monoclinic Rh2In9 (space group No. 14), Co on the Rh site (Co_Rh), sublattice concentration 1/8
functional: r²SCAN+rVV10
average DOS within approximately ±0.4 eV of the Fermi level: 0.314 states/eV per atom

InGa3N4 (space group I-42m), neutral N vacancy, 32-atom cell
functional: hybrid DFT (HSE06)
computed width of the largest electronic gap close to E_F: 2.223 eV
computed electronic gap between occupied and empty levels: 0.000 eV
measured: In0.25Ga0.75N (alloy, wurtzite, P63mc): band gap 2.71 eV (film, spectroscopic ellipsometry)

Rb3K2AgSb2 (space group R-3m), (11-20) surface, 9.1 Å film
functional: DFT-PBEsol
VBM depth below vacuum: 2.76 eV

CdSiPAs (space group Cc), (010) surface, 4.1 Å film
functional: hybrid DFT (HSE06)
average distance from each atom to its closest neighbor: 2.302 Å
distance between the top and bottom atomic planes of the slab: 3.327 Å
smallest interatomic separation: 2.161 Å